| Crystal | Space group | System | Theory | Remark | Result | experiment |
|---|---|---|---|---|---|---|
| marcasite-type NiSe2 | Pnnm | Pt substituting for Ni, 1 in 8 | LDA | doubtful: it includes the strain energy of another functional's geometry | ΔE_sub 0.2 eV | - |
| yttrium copper sulfide YCuS2 | P3m1 | (11-20) surface, 5.8 Å thick film | MS1 | - | E_vac − E_VBM 4.4 eV | - |
| ordered Cs0.5K0.5NaTe (11-20) surface | P-3m1 | 10.7 Å thick film | sX-LDA | - | electron affinity χ 2.3 eV | - |
| CaPS3 | R-3 | 2D form, 4 layers thick | rVV10 | - | electron affinity χ 4.2 eV | - |
| Cd4S3Te | Pm | neutral Cd vacancy (site 2 of 4), 32-atom cell | r2SCAN | doubtful | total magnetic moment per cell 0.306 μ_B; maximum local spin moment 0.054 μ_B | - |
| HoAsO4 | I41/amd | - | PBEsol | - | magnetic moment per atom 0.7 μB/atom | - |
| Sr-Mg-Zn compound SrMg4Zn | Pmma | neutral Mg monovacancy (VMg) (next to 8 Mg, 2 Sr and 2 Zn), supercell size: 24 atoms | r2SCAN | - | average outward breathing displacement of the defect's nearest neighbours -0.016 Å; maximum atomic displacement in the host lattice 0.144 Å | - |
| InGaS3 | Cmc21 | - | LDA | - | atomic volume 21 Å³ per atom | - |
| Ir-Rh compound Ir7Rh3 | P-1 | Pt-for-Rh substitution (PtRh) (next to 12 Ir), 1/9 substitution | PBEsol | - | ΔE_sub 0.4 eV | - |
| triiron aluminide (0001) surface | P63/mmc | 10.3 Å thick film | r2SCAN | - | mean nearest-neighbour distance 2.508 Å; film thickness t from the outermost nuclear positions 8.840 Å; smallest interatomic separation 2.448 Å | - |
| ordered In0.75Ga0.25N | I-42m | - | MACE-MPA-0 (machine-learned potential) | - | bulk modulus 128 GPa | - |
| ordered Mg0.5Zn0.5WN2 | Imm2 | - | HSE06 | doubtful: it includes the strain energy of another functional's geometry | mixing energy relative to MgWN2 and ZnWN2 in the P63/mmc structure -2.441 meV/atom | - |
| Hf3Ti2N5 | I4/mmm | neutral Hf vacancy (site 2 of 2), 50-atom cell | r2SCAN | - | average outward breathing displacement of the defect's nearest neighbours 0.087 Å; maximum atomic displacement in the host lattice 0.159 Å | - |
| AuAg4In7 | Amm2 | neutral Au-on-In antisite (10-fold site), 24-atom cell | v2-sregTM | - | near-Fermi-level density of states (DOS, window half-width ≈ 0.4 eV) 0.374 states/eV per atom | - |
| Ga2InN2As (100) surface | Imm2 | 3.4 Å thick film | r2SCAN | - | mean nearest-neighbour distance 1.963 Å; film thickness t from the outermost nuclear positions 5.727 Å; smallest interatomic separation 1.833 Å | - |
| Hg3SSe2 (010) surface | Cc | 12.8 Å thick film | PBEsol | - | E_vac − E_VBM 5.3 eV | - |
| epsilon-gallium monoselenide | - | Au-for-Se substitution (AuSe) (site 2 of 2), 1/16 substitution | r2SCAN | doubtful: it includes the strain energy of another functional's geometry | ΔE_sub 2.6 eV | - |
| monoclinic GeO2 | P21/c | (001) surface, 9.6 Å film | MS-B86bl | - | calculated E_g^dir 2.604 eV | bulk GeO2 (rutile, P42/mnm): band gap 4.68 eV (10 K, optical absorption) |
| Sr2Rh4GeSb3 | P-4m2 | neutral Rh vacancy (site 1 of 3), 30-atom cell, from the pure elements | HSE06 | doubtful: it includes the strain energy of another functional's geometry | formation energy 1.4 eV | - |
| Nb-Rh compound NbRh | Pmma | Au-for-Rh substitution (AuRh) (site 1 of 2), 1/12 substitution | r2SCAN | - | ΔE_sub 0.7 eV | - |
| vanadium hafnium tantalum carbide VHf2TaC4 | R-3m | (11-20) surface, 6.3 Å thick film | HSE06 | doubtful: it includes the strain energy of another functional's geometry | E_surf 3.4 J m-2 | - |
| Ti-Nb-Mo-Al compound Ti3NbMo2Al4 | P1 | - | PBEsol | - | near-Fermi-level density of states (DOS, window half-width ≈ 0.4 eV) 0.741 states/eV per atom; mixing energy relative to Ti2MoAl2 and Nb2MoAl2 in the C2/m structure 2.183 meV/atom | - |
| HfRh2Al5 | I4/mmm | - | PBEsol | - | lowest q = 0 optical phonon frequency ν_opt (minus sign if imaginary) 115.3 cm⁻¹ | - |
| BaLi2GeO4 | I-42m | Ga-for-Ge substitution (GaGe), dopant: Ga, 12.5% | HSE12 | - | calculated max. energy gap near E_F 5.222 eV; total magnetic moment per cell 1 μ_B; maximum local spin moment 0.202 μ_B | - |